DFT results

formula  symmetry  system  theory  remark  result  measured
Cd$_{4}$KRbCs$_{2}$Sb$_{4}$  C2/m  at 6 GPa  HSE06  doubtful: the cell's symmetry or starting geometry may have kept it from a lower structure  theoretical band-gap energy 0.27 eV  -
intermetallic CoAg$_{5}$Al  I4mm  -  PBEsol  -  mass per unit volume 9.539 g/cc; mean nearest-neighbor separation 2.742 Å; lattice parameter along the a axis 2.845 Å; c-axis lattice parameter 26.89 Å; average distance from the Ag site to its 12 nearest neighbors 2.823 Å  -
platinum tin selenide PtSnSe$_{3}$  P$\bar{1}$  C2/m order  rev-vdW-DF2  -  volume 26.8 Å^3/atom  -
Zr$_{3}$SiO  Cmcm  -  PBEsol  -  density of states within about 0.2 eV of the Fermi energy 0.382 states/eV per atom  -
iridium germanide IrGe$_{4}$  P3$_{1}$21  -3% biaxial strain in the (0001) plane  N12  -  density of states within about 0.4 eV of the Fermi energy 0.259 states/eV per atom  -
sodium copper fluoride Na$_{2}$CuF$_{4}$  P2$_{1}$/c  -1.2% biaxial strain in the (010) plane  r²SCAN  -  maximum first-shell bond length around fluorine 1.928 Å  -
intermetallic Sc$_{3}$Co$_{4}$Zn  R$\bar{3}$m  -  PET-OMat-S (machine-learned potential)  -  modulus of rigidity (Hill average) 58.22 GPa; aggregate Young's modulus Y (VRH) 150.9 GPa; elastic stiffness c11 203.6 GPa; elastic stiffness c12 87.00 GPa; elastic stiffness c13 80.19 GPa; elastic stiffness c33 205.4 GPa  -
La2AsN  Imma  -  MACE-MPA-0+D3(BJ) (machine-learned potential)  -  max. Γ phonon freq. (computed cell) 274.6 1/cm; energy relative to the P4/mmm ordering -123.5 meV atom⁻¹  -
OsRu$_{3}$Te$_{4}$Se$_{4}$  C2/m  +0.75% uniaxial strain along [100]  r²SCAN  -  strain energy per atom 0.490 meV atom⁻¹; tension-positive uniaxial stress 1.046 GPa  -
ε-FeSi  P213  -1.5% biaxial strain in the (110) plane  PBEsol  -  volume 10.5 Å^3/atom  -
hafnium zirconium vanadium telluride HfZrVTe$_{6}$  R3  -  vdW-DF  doubtful: it includes the strain energy of another functional's geometry  E$_{f}$ -0.64 eV/atom  -
zinc vanadium oxide ZnVO$_{3}$  C2/c  spins ferromagnetic  PBEsol  -  net magnetization 0.20 μ_B/atom  -
hafnium telluride Hf$_{5}$Te$_{4}$  I4/m  +1.5% shear strain between [001] and [100]  MS1  -  theoretical band-gap energy 0.00 eV  -
titanium telluride Ti$_{7}$Te  Fm$\bar{3}$m  -  LDA  -  density of states within about 0.2 eV of the Fermi energy 1.440 states/eV per atom  -
InCr4NiSe8  F-43m  -  r²SCAN  -  volume 21.3 Å^3/atom  -
strontium lead hydride Sr$_{3}$PbH$_{2}$  Cmcm  -  HSE06  -  conduction-band effective mass 0.22 m_0  -
Ta$_{2}$CrCN$_{2}$  I4/mmm  -  PBEsol  -  transverse wave speed c$_{T}$ in a polycrystalline solid 3.314 km/s; Debye temperature from elastic wave velocities 507.7 K  -
ordered Mg$_{0.8}$Zn$_{0.2}$S  R3m  -1.5% uniaxial strain along [11-20]  PBEsol  -  volume 21.7 Å^3/atom  -
barium chromium oxide BaCr$_{2}$O$_{5}$  Pmmn  +4.5% uniaxial strain along [001], other dimensions held  PBEsol  -  net magnetization 0.00 μ_B/atom  -
intermetallic Ti$_{2}$Cu$_{3}$  P4/nmm  +3.6% biaxial strain in the (001) plane  PBEsol  -  volume 13.9 Å^3/atom  unstrained Ti2Cu3 (P4/nmm): volume = 13.67 Å³/atom (diffraction)
NbCo3Si4  R3  -  BLYP  -  volume 13.4 Å^3/atom  -
CBrN  Imm2  -  rVV10  -  conduction-band effective mass 0.69 m_0  -
CaLa2CoO6  R-3  -  MACE-MPA-0 (machine-learned potential)  -  elastic stiffness c44 25.18 GPa; ν$_{VRH}$ 0.374; longitudinal sound speed in the polycrystalline material 5.038 km/s; transverse wave speed c$_{T}$ in a polycrystalline solid 2.261 km/s; Debye temperature from elastic wave velocities 321.6 K  -
HgZn3S2Se2  Pmm2  -  Stillinger-Weber (force field)  -  volume 22.5 Å^3/atom  -